crystal & symmetry & theory & remark & highest-frequency Γ mode without LO–TO splitting [cm^-1] & measured \\
\hline
elpasolite Cs2KFeF6 & - & r2SCAN+U & without LO-TO splitting & 514 & - \\
Sr3SiO & Pnma & r2SCAN+rVV10 & without LO-TO splitting & 374 & - \\
CaGa2GeO6 & C2/c & r2SCAN & has imaginary modes; without LO-TO splitting & 833 & - \\
Ba3SrO4 & Cmmm & r2SCAN & without LO-TO splitting & 417 & - \\
CaC2 & #139 & r2SCAN & without LO-TO splitting & 1910 & highest zone-centre phonon 1860 cm⁻¹ (powder) \\
FeAsP & #31 & r2SCAN & without LO-TO splitting & 452 & - \\
SrSeS2 & C2/c & r2SCAN+rVV10 & has imaginary modes; without LO-TO splitting & 383 & - \\
cristobalite-like GeSe2 & #122 & r2SCAN+rVV10 & without LO-TO splitting & 296 & - \\
LaSb5O12 & #166 & r2SCAN & without LO-TO splitting & 806 & highest zone-centre phonon 794 cm⁻¹ (powder, FTIR absorption) \\
Ca7H12Cl2 & P-6 & r2SCAN & without LO-TO splitting & 1163 & - \\
weberite-type Gd3NbO7 & #20 & r2SCAN & without LO-TO splitting & 840 & - \\
Na2SeO4 & #70 & r2SCAN & without LO-TO splitting & 891 & - \\
CaVO3 & #2 & r2SCAN+U & has imaginary modes; without LO-TO splitting & 774 & - \\
Ba3Sc2S6 & #139 & r2SCAN+rVV10 & without LO-TO splitting & 413 & - \\
Ga2GeTe4 & #82 & r2SCAN+rVV10 & without LO-TO splitting & 205 & - \\
usovite-type Ba2CaCuCr2F14 & - & r2SCAN+U & without LO-TO splitting & 592 & - \\
MnAlF5 & #15 & r2SCAN+U & without LO-TO splitting & 672 & - \\
kotoite-type Mn3(BO3)2 & - & PBEsol+U & without LO-TO splitting & 1255 & - \\
NaCaVO4 & #63 & r2SCAN & without LO-TO splitting & 911 & - \\
La2O(CN2)2 & #15 & r2SCAN & without LO-TO splitting & 2047 & - \\
Ca2Ru7O18 & #2 & PBEsol+U & without LO-TO splitting & 774 & - \\
C24H20BCs & #121 & r2SCAN+rVV10 & without LO-TO splitting & 3165 & - \\
TlNdMo2O8 & #126 & r2SCAN & without LO-TO splitting & 939 & - \\
CsCl-type VFe & - & r2SCAN & without LO-TO splitting & 202 & - \\
CuMnGeS4 & #74 & r2SCAN & without LO-TO splitting & 381 & - \\
Sr2Pd3Sn4Ge & #115 & r2SCAN & has imaginary modes; without LO-TO splitting & 191 & - \\
YCuAl & #189 & r2SCAN & without LO-TO splitting & 284 & - \\
KMgP3O9 & P-6c2 & r2SCAN & without LO-TO splitting & 1355 & - \\
Sr2FeNbO6 & #14 & r2SCAN+U & without LO-TO splitting & 817 & - \\
elpasolite Rb2NaHoF6 & - & r2SCAN & has imaginary modes; without LO-TO splitting & 512 & - \\
NiAlS2 & #24 & r2SCAN & without LO-TO splitting & 450 & - \\
CsGdSiS4 & #19 & r2SCAN+rVV10 & without LO-TO splitting & 569 & - \\